[GGA-PBEsol] MgO (space group F-43m): energy difference ΔE with respect to the wurtzite phase = 35.24 meV/atom
[GGA-PBEsol] LuSc2LaO6 (space group R3): calculated minimum direct energy gap = 4.343 eV
[DFT-LDA] NiPtFe (space group P3m1), -2% biaxial strain in the (0001) plane: N(E) within ~0.2 eV of EF = 0.882 states/eV per atom, average band velocity magnitude at EF = 3.887 10⁵ m/s, spin polarization around the Fermi energy = -45.81 %, maximum atom-resolved spin moment = 2.616 μ_B
[MACE-MPA-0 (machine-learned potential)] Al2LuYO6 (space group P-3m1), +2% biaxial strain in the (0001) plane, other dimensions held: E_strained − E_unstrained = 10.03 meV/atom, average in-plane stress (tensile positive) = 6.548 GPa
[GGA-PBEsol] chalcopyrite InAgSe2: cell volume per atom = 27 Å3/atom; vs lab value: volume 27.00 Å³/atom (diffraction)
[GGA-PBEsol] Nb4Ag2O11 (space group C2/m): average first-shell bond length around the Ag site = 2.253 Å
[GGA-PBE] SnPb3Te4 (space group P4/mmm), -2.4% biaxial strain in the (001) plane (remark: doubtful): E_strained − E_unstrained = 15.86 meV/atom
[r²SCAN] GaB5N3P3 (space group Amm2) (remark: doubtful: it includes the strain energy of another functional's geometry): formation enthalpy = 0.0 eV atom⁻¹